Calculated properties

Formula, Space group, System, Method, Result, experiment
rutile-type palladium(II) fluoride, -, -, Boltzmann equation in r²SCAN, "share of the lattice thermal conductivity that is tunnelling between modes at 300 K by the Boltzmann equation in r2SCAN 1.37 %; mean width of the phonons, as a share of their frequency, at 300 K by the Boltzmann equation in r2SCAN 1.74 %", -
Ga₄GeSb₂Te, I4̄, -, HSE06, computed least direct gap 0.83 eV; density 5.39 g/cm³; energy above competing phases 6 meV/atom, -
Hf-Ti-Bi compound HfTi₄Bi₄, I4/m, -, PBEsol, shear modulus 29 GPa; Young's modulus 77 GPa, -
MgPo (magnesium polonide), F4̄3m, -, r2SCAN, "density-of-states mass of the electrons 0.12 mₑ; density-of-states mass of the holes 3.05 mₑ; electrons' least distance to the next band, among the states near their edge 3.78 eV; electron mass in the lightest direction 0.12 mₑ; electron mass in the heaviest direction 0.12 mₑ; distance from the electrons' edge to the other spin's 0.00 eV", -
Y-In compound Y₂In₃, Fdd2, -, r²SCAN with the coupling to phonons, "Sommerfeld coefficient γ in r2SCAN, with any correction for spin-orbit coupling 11.75 mJ/(mol K²)", -
mercury zinc selenide HgZn₃Se₄, Pmn2₁, -, "strained cells' levels (r²SCAN, without spin-orbit coupling)", holes' deformation potential 2.2 eV, -
Co-Pt-Al compound CoPt₂Al₄, R3̄m, -, r2SCAN, chroma C* 8; lightness L* 80; redness a* -1; yellowness b* 8; least plasma energy over polarisations 3.19 eV; ratio of the second-greatest to the greatest of the three principal plasma energies 0.78, -
scandium nickel arsenide Sc₂NiAs, Amm2, -, "r²SCAN+rVV10, with independent particles", film's extinction coefficient k at 193 nm 1.89; film's refractive index n at 193 nm 1.68, -
CuInTeS, I2₁2₁2₁, -, r²SCAN+rVV10, lattice thermal conductivity along a at 300 K by the Boltzmann equation in r2SCAN 6.07 W/(m K); lattice thermal conductivity along b at 300 K by the Boltzmann equation in r2SCAN 5.79 W/(m K); lattice thermal conductivity along c at 300 K by the Boltzmann equation in r2SCAN 4.57 W/(m K); free path beyond which half of the heat is carried at 300 K by the Boltzmann equation in r2SCAN 100.6 nm; mean lattice thermal conductivity with one isotope of each element at 300 K by the Boltzmann equation in r2SCAN 5.54 W/(m K); share of the heat-carrying phonons' scattering that is by four-phonon collisions in r2SCAN with dispersion forces at 300 K 19.5 %, -
(010)-oriented AgCu₂PS₄ surface, Pmn2₁, -, r2SCAN, surface energy 0.21 J/m2, -
1T-HfS2, P-3m1, -, Boltzmann equation in r²SCAN+rVV10, "share of the lattice thermal conductivity that is tunnelling between modes at 300 K by the Boltzmann equation in r2SCAN 1.00 %; lattice thermal conductivity in its worst direction at 300 K by the Boltzmann equation in r2SCAN 2.96 W/(m K); mean width of the phonons, as a share of their frequency, at 300 K by the Boltzmann equation in r2SCAN 2.80 %; mean lattice thermal conductivity at 300 K by the Boltzmann equation in r2SCAN 13.62 W/(m K)", -
SnWO₄ (tin tungstate), Pnna, -, r²SCAN+rVV10, volume 13.5 Å³/atom, volume = 13.65 Å³/atom (diffraction)
Zr-Tc-Pd compound Zr₃Tc₂Pd, P3̄m1, -, r2SCAN, bulk modulus 172 GPa, -
copper zinc gallium sulfide CuZn₂GaS₄, I4̄2m, -, r2SCAN, hydrostatic piezoelectric coefficient 0.0 pC/N; largest piezoelectric shear coefficient 2.3 pC/N; largest coupling of a shear thickness vibration 0.3 %, -
scandium arsenide Sc₅As₂, C2/c, (301̄) face, r2SCAN, surface energy 1.25 J/m2, -
perovskite yttrium chromite, -, -, "Meep, on r²SCAN with the gap of HSE06", wire-grid extinction ratio at 193 nm 11.0 dB; wire-grid transmittance at 193 nm 45 %, -
ZnO (zinc oxide), F4̄3m, -, r2SCAN, density 5.70 g/cm³; energy above competing phases 9 meV/atom; cohesive energy 3.76 eV/atom, "ZnO (P63mc): cohesive energy = 728.18 kJ/mol, or 3.7735 eV per atom (atomisation enthalpy at 298 K); ZnO (hexagonal, P63mc): density = 5606 kg/m³, or 5.606 g/cm³ (293 K)"
Ba2La2O5, Pbam, (010) surface, r2SCAN, surface energy 0.74 J/m2, -
lead lanthanum telluride PbLa₂Te₄, C2/m, -, Boltzmann equation in r²SCAN+rVV10, "share of the lattice thermal conductivity that is tunnelling between modes at 300 K by the Boltzmann equation in r2SCAN 10.14 %; ratio of the best direction's lattice thermal conductivity to the worst's at 300 K by the Boltzmann equation in r2SCAN 1.73; lattice thermal conductivity in its worst direction at 300 K by the Boltzmann equation in r2SCAN 0.70 W/(m K); mean width of the phonons, as a share of their frequency, at 300 K by the Boltzmann equation in r2SCAN 3.52 %; mean lattice thermal conductivity at 300 K by the Boltzmann equation in r2SCAN 0.95 W/(m K)", -
Sr-Rh-Ga compound SrRh₂Ga₂, Fddd, (100) face, r2SCAN, work function 3.74 eV, -
BaMg₂Sb₂O₈, R3̄, -, r2SCAN, lattice thermal conductivity along a at 300 K by the Boltzmann equation in r2SCAN 1.41 W/(m K); lattice thermal conductivity along b at 300 K by the Boltzmann equation in r2SCAN 1.41 W/(m K); lattice thermal conductivity along c at 300 K by the Boltzmann equation in r2SCAN 0.93 W/(m K); free path beyond which half of the heat is carried at 300 K by the Boltzmann equation in r2SCAN 1.2 nm; mean lattice thermal conductivity with one isotope of each element at 300 K by the Boltzmann equation in r2SCAN 1.26 W/(m K); share of the heat-carrying phonons' scattering that is by four-phonon collisions at 300 K by the Boltzmann equation in r2SCAN 24.8 %, -
yttrium hafnate pyrochlore, -, "gap: own, wavelength: 589, thickness: 500", r²SCAN with independent particles and PBE0's gap, spread of the onset of absorption between polarisations 0.00 eV; absorption coefficient at 589 nm 0.00 per μm; limiting solar efficiency of a film 500 nm thick 0.0 %; electronic permittivity by independent particles 3.76; Abbe number 54.7, -
Al₂GeS, I4̄2d, -, G0W0 with spin-orbit coupling, computed band gap 2.02 eV, -
Cs₂ReCl₆ (cesium hexachlororhenate), Fm3̄m, -, time-dependent r²SCAN, main peak of electron energy loss by TDDFT 23.4 eV, -
CdAlSbTe, Pca21, -, r²SCANh, magnetic moment 0.00 μB/atom, -
β-platinum dioxide, -, -, r2SCAN, density 11.73 g/cm³; energy above competing phases -171 meV/atom; cohesive energy 4.41 eV/atom, PtO2 (P-3m1): density = 10.2 g/cm³
lead tantalum selenide PbTaSe₂, P6̄m2, -, G0W0@r²SCAN, narrowing of the bands at the Fermi level by G0W0 from r2SCAN 1 %; occupied bandwidth by G0W0 from r2SCAN 6.78 eV; quasiparticle weight Z at the Fermi level by G0W0 from r2SCAN 0.702, -
zinc metagermanate ilmenite, -, -, "a photodiode's simulation (drift-diffusion, with HSE06's gap and AMSET on r²SCAN's bands)", bandwidth-efficiency product 0.00 GHz, -
Sr₃GeN₃, R3̄, -, r2SCAN, volume 18.9 Å³/atom, -
tetragonal lanthanum vanadate, I4₁/amd, -, HSE06, computed least direct gap 4.70 eV; density 4.64 g/cm³, -
BaZnO₂ (barium zincate), P3₁21, -, "HSE06 with spin-orbit coupling where it matters, at 300 K", density-of-states mass of the electrons in HSE06 0.39 mₑ, -
GaTiOF₅, P1, -, r2SCAN, volume 12.6 Å³/atom, -